## YSc2N3 (I4/mmm), -0.75% biaxial strain in the (110) plane
CHGNet 0.3.0 (machine-learned potential) results
ΔE vs. the undeformed cell: 1.386 meV atom⁻¹
mean in-plane stress σ_∥ (positive = tensile): -2.181 GPa

## zinc-blende CdTe, -4.5% uniaxial strain along [111]
LDA results
remark: without LO-TO splitting
highest optical phonon frequency at Γ: 159 1/cm
measured: unstrained CdTe (F-43m): highest zone-centre phonon = 141 cm⁻¹ (Raman scattering)

## In9Lu2Sc (No. 164), -1.6% biaxial strain in the (11-20) plane
PET-OMAD-S (machine-learned potential) results
mean atomic volume: 22.5 Å³/atom

## GeRu (No. 194)
PBE results
calculated VBM–CBM gap: 0.00 eV
measured: GeRu (B20 cubic, P213): band gap = 0.15 eV (ceramic, electrical resistivity)